DFT results

PBEsol predicts that Ga_In in BaCu₃InS₄ (#40) (1/4 substitution) has a calculated max. energy gap near E_F of 0.898 eV and a calculated electronic gap between occupied and empty levels of 0.898 eV. When undoped BaCu3InS4 (Ama2) is measured, the band gap is 2.02 eV (UV-vis diffuse reflectance).

LDA predicts that Ga₅Al₃As₈ (#1) has a calculated max. energy gap near E_F of 0.677 eV and a calculated electronic gap between occupied and empty levels of 0.677 eV.

r2SCAN gives Ta_La in rhombohedral lanthanum gallate (#167) (1/8 substitution) a calculated max. energy gap near E_F of 3.501 eV. Measurements on undoped LaGaO3 (Pnma) find a band gap of 4.4 eV.

HSE06 gives Ge_P (site 3 of 4) in In₃GaP₄ (#6) (1/16 substitution) a calculated max. energy gap near E_F of 0.994 eV and a calculated electronic gap between occupied and empty levels of 0.000 eV. In the lab, In0.75Ga0.25P (P63mc) shows a band gap of 1.6 eV (nanostructure, 10 K, photoluminescence assigned to band-to-band emission).

DD-r2SCANH gives a neutral Ca vacancy in Na3Ca2BiO6 (Fddd) (24-atom cell) a calculated max. energy gap near E_F of 2.630 eV, a calculated electronic gap between occupied and empty levels of 1.827 eV, a net magnetic moment of the simulation cell (spin only) of 2 μB and a maximum atom-resolved spin moment of 0.677 μB.

HSE06 gives a neutral Fe-on-Cu antisite in CuFeCl3Br (P1) (24-atom cell) (remark: doubtful) a calculated max. energy gap near E_F of 0.862 eV.

HSE06 gives Ge substituting for Al (site 1 of 2) in Sc4Al3N7 (C2/m) (1 in 9) a calculated max. energy gap near E_F of 1.729 eV and a calculated electronic gap between occupied and empty levels of 0.000 eV.

HSE06 gives As_N (4-fold site) in K₂BC₃N₃ (#43) (1/12 substitution) a calculated max. energy gap near E_F of 2.240 eV and a calculated electronic gap between occupied and empty levels of 2.240 eV.

r2SCAN0 gives O_N (site 3 of 3) in Mg₂AlTaN₄ (#31) (1/16 substitution) a calculated max. energy gap near E_F of 3.138 eV, a calculated electronic gap between occupied and empty levels of 2.260 eV, a net magnetic moment of the simulation cell (spin only) of 1 μB and a maximum atom-resolved spin moment of 0.377 μB.

HSE06 predicts that neutral V_Hg (site 2 of 2) in CdHg₂Zn₃Se₆ (#25) (24 atoms per supercell) (remark: doubtful: the run may have ended in a false, metastable or unconverged electronic or spin state) has a calculated max. energy gap near E_F of 1.301 eV and a calculated electronic gap between occupied and empty levels of 0.000 eV.

HSE06 gives a neutral Hg-on-Mg antisite (site 2 of 2) in Mg2Cd3HgS6 (Cm) (36-atom cell) a calculated max. energy gap near E_F of 2.168 eV and a calculated electronic gap between occupied and empty levels of 2.168 eV.

HSE06 gives neutral V_Zn in Zn₂SnSe₄ (#111) (28 atoms per supercell) a calculated max. energy gap near E_F of 1.152 eV, a calculated electronic gap between occupied and empty levels of 1.152 eV, a net magnetic moment of the simulation cell (spin only) of 2 μB and a maximum atom-resolved spin moment of 0.305 μB.

r2SCAN predicts that neutral V_Cd in K₄CdBi₂ (#166) (28 atoms per supercell) has a calculated max. energy gap near E_F of 0.337 eV and a calculated electronic gap between occupied and empty levels of 0.256 eV.

LDA predicts that Sb_As in ZrCuSiAs-type LaZnAsO (dopant: Sb, 25%) has a calculated max. energy gap near E_F of 0.286 eV and a calculated electronic gap between occupied and empty levels of 0.286 eV. Measurements on undoped LaZnAsO (tetragonal ZrCuSiAs-type, P4/nmm) find a band gap of 1.5 eV (quoted from earlier work).

r2SCAN gives MgCd₇S₈ (#156) a calculated max. energy gap near E_F of 1.870 eV and a calculated electronic gap between occupied and empty levels of 1.870 eV.

PBEsol gives P substituting for O (site 3 of 7) in Al2Ti2GeO9 (C2/m) (1 in 18) (remark: doubtful) a calculated max. energy gap near E_F of 0.299 eV.

HSE06 gives Mg2ZrO4 (C2/m) a calculated max. energy gap near E_F of 5.600 eV and a calculated electronic gap between occupied and empty levels of 5.600 eV.

r2SCAN50 predicts that I_S in Cu₂ZnSiS₂Se₂ (#5) (1/8 substitution) (remark: doubtful) has a calculated max. energy gap near E_F of 3.145 eV.

DD-r2SCANH gives P_N in Ge₂N₂O (#36) (dopant: P, 12.5%) a calculated max. energy gap near E_F of 4.935 eV and a calculated electronic gap between occupied and empty levels of 4.935 eV.

PBEsol+U gives neutral Te_Pb in UPb₂TeO₈ (#14) (24 atoms per supercell) a calculated max. energy gap near E_F of 1.458 eV and a calculated electronic gap between occupied and empty levels of 1.018 eV.

HSE06 gives Cs2SeF4Cl2 (I4/m) a calculated max. energy gap near E_F of 3.948 eV and a calculated electronic gap between occupied and empty levels of 3.948 eV.

HSE06 gives InPS₃Se (#1) a calculated max. energy gap near E_F of 3.210 eV and a calculated electronic gap between occupied and empty levels of 3.210 eV.

r2SCAN+D3(BJ)-ATM predicts that neutral Sᵢ in InGa₃S₄ (#160) (32 atoms per supercell) has a calculated max. energy gap near E_F of 1.446 eV and a calculated electronic gap between occupied and empty levels of 1.446 eV.

PBEsol gives In_Ge (site 1 of 3) in Ge₃Si₂ (#15) (1/18 substitution) a calculated max. energy gap near E_F of 0.247 eV and a calculated electronic gap between occupied and empty levels of 0.000 eV. When Si0.4Ge0.6 (alloy, amorphous) is measured, the optical gap is 1.53 eV (film, hydrogenated (about 10 at.% H), E04 gap (absorption 10^4 cm-1), photothermal deflection spectroscopy).

SCAN predicts that neutral Liᵢ in Ba₂SnTe₃ (#164) (24 atoms per supercell) has a calculated max. energy gap near E_F of 1.532 eV and a calculated electronic gap between occupied and empty levels of 0.000 eV.

WC gives MgInBr3 (Pnma) a calculated max. energy gap near E_F of 1.920 eV and a calculated electronic gap between occupied and empty levels of 1.920 eV.

LDA predicts that Al6AsSb5 (C2) has a calculated max. energy gap near E_F of 1.105 eV and a calculated electronic gap between occupied and empty levels of 1.105 eV.

AM05 gives Se_S in AgZn₂InS₄ (#121) (1/16 substitution) a calculated max. energy gap near E_F of 1.012 eV and a calculated electronic gap between occupied and empty levels of 1.012 eV. As measured, undoped Ag0.5In0.5ZnS2 (alloy) has an optical gap of 1.95 eV (solid solution of ZnS and AgInS2).

HSE06 predicts that P_Se in RbPt₂Se₃ (#166) (1/12 substitution) has a calculated max. energy gap near E_F of 0.568 eV and a calculated electronic gap between occupied and empty levels of 0.000 eV.

HSE06 predicts that rock-salt GaN (Fm-3m) has a calculated max. energy gap near E_F of 1.898 eV and a calculated electronic gap between occupied and empty levels of 1.898 eV. As measured, GaN (2H, P63mc) has a band gap of 3.39 eV (direct).

HSE06 predicts that Cd₄HgS₄Se (#1) has a calculated max. energy gap near E_F of 1.464 eV and a calculated electronic gap between occupied and empty levels of 1.464 eV.

HSE06+D3(BJ) predicts that neutral V_Te (next to 3 Ga) in InGa₂TeSe₂ (#1) (36 atoms per supercell) has a calculated max. energy gap near E_F of 1.070 eV and a calculated electronic gap between occupied and empty levels of 1.070 eV.